As measured, CoSSb (Pbca) has a band gap of 0.69 eV (polycrystal, Arrhenius slope of the intrinsic resistivity above 700 K). Within GGA-PBE, CoSSb [P2_13] is found to have a computed minimum direct band gap of 0.73 eV.
Within r²SCAN, Ba8NiSi [P4/nmm] is found to have a mass per unit volume of 3.69 g/cm^3, a cohesion energy of 2.72 eV per atom and an electronic DOS g(EF) of 0.52 per eV per atom.
Pb2LuSbO6 [R3] was studied in HSE, where its computed electronic band gap equals 4.10 eV.
Within r²SCAN, B2CdO4 [Pc] is found to have a cell volume per atom of 9.3 Å^3/atom.
Within GW (G0W0@r2SCAN), BHO2 [P2_12_12_1] is found to have a computed electronic band gap of 10.50 eV.
GaO10Rb2Ta3 [Cm] was studied in r²SCAN, where its incompressibility equals 78 GPa.
Within r²SCAN, Mn2ScSi2 [I4/mmm] is found to have a maximum magnetic moment on an individual atom of 2.35 Bohr magnetons, a spontaneous magnetization of 0.00 T, a modulus of the electron spin polarization P(EF) of 0.0 % and an energy change from FM to the most stable non-FM ordering of -29 meV per magnetic atom.
Eu2HF3 [Pn-3m] was studied in r²SCAN, where its maximum magnetic moment on an individual atom equals 6.75 Bohr magnetons, its spontaneous magnetization equals 1.69 T and its energy change from FM to the most stable non-FM ordering equals 6 meV per magnetic atom.